PBEsol+D3(BJ) predicts that cinnabar (HgS) in P3221 (at 0.5 GPa) has a computed minimum direct band gap of 1.506 eV. In experiments on HgS (hexagonal, P3121) at ambient pressure, the band gap is 2.0 eV (300 K).

PBE0-1/3 predicts that C6H14N4O4S2 in P-1 (under 1 GPa pressure) has a computed minimum direct band gap of 5.163 eV.

HSE06+D3 predicts that Xe (xenon) in P6_3/mmc (under 1.5 GPa pressure) has a computed minimum direct band gap of 7.488 eV and a mh* (harmonic average over directions) of 1.206 m_e. Measurements on Xe (solid, Fm-3m) at ambient pressure find a band gap of 9.33 eV.

evGW0@r²SCAN predicts that AlGaInSb3 in Cm (uniaxial strain ∥ [001]: +3%, transverse dimensions constant) has a computed minimum direct band gap of 0.906 eV.

HSE06 predicts that ordered Sn0.25Ge0.5Si0.25Se2 in P-4 has a computed minimum direct band gap of 2.725 eV.

rVV10 gives C6H10O3 in P3_2 (under 4 GPa pressure) a computed minimum direct band gap of 4.244 eV.

HSE06 gives HfAu2K2Te4 in C222 a computed minimum direct band gap of 1.566 eV and a median optical transition energy of 4.493 eV.

r²SCAN-L predicts that triclinic silver dimolybdate ((100) biaxial strain, ε∥ = +2%, ε⊥ = 0) has a computed minimum direct band gap of 2.315 eV. In the lab, unstrained Ag2Mo2O7 (P-1) shows a smallest direct gap of 2.71 eV (diffuse reflectance).